First-principles data

HISS run on Cl2FSrTl (P21/m) finished: calculated direct gap Eg,dir = 5.697 eV
r²SCAN run on MoO12Y6 (R-3), under uniaxial strain of +3% in the [11-20] direction finished: calculated direct gap Eg,dir = 2.692 eV
HSE06+D3(BJ) run on GeSSe5Sn2 (P3m1) finished: calculated direct gap Eg,dir = 1.065 eV, harmonic average of the effective mass of holes over crystal directions = 0.534 m_0
r2SCAN+D3(BJ) run on CaSiPAs (I212121) finished: calculated direct gap Eg,dir = 1.674 eV
HSE06 run on InAlP2 (R3m), +2% biaxial strain in the (11-20) plane finished: calculated direct gap Eg,dir = 1.896 eV; vs experiment: In0.5Al0.5P (zincblende random alloy, F-43m): smallest direct gap 2.6 eV (film, low-temperature optical absorption)
LDA run on ordered Cu2ZnSiSe2.5S1.5 (P1) finished: calculated direct gap Eg,dir = 0.930 eV
GW (G0W0@r2SCAN) run on orthorhombic LaScO3 (Pnma) finished: calculated direct gap Eg,dir = 6.668 eV; vs experiment: band gap 6.0 eV (onset of optical conductivity)
PBEsol run on HgMg5O6 (C2/m) finished: calculated direct gap Eg,dir = 1.864 eV